- Ca2InGe2 in P4/mbm: r2SCAN, from the Fermi surface mean intraband plasma frequency 3.76 eV
- Pd2Si in I4/mmm: r2SCAN, from the Fermi surface mean intraband plasma frequency 7.10 eV; vs observed: Pd2Si (P-62m): plasma energy = 2.8 eV (Drude fit to optical constants)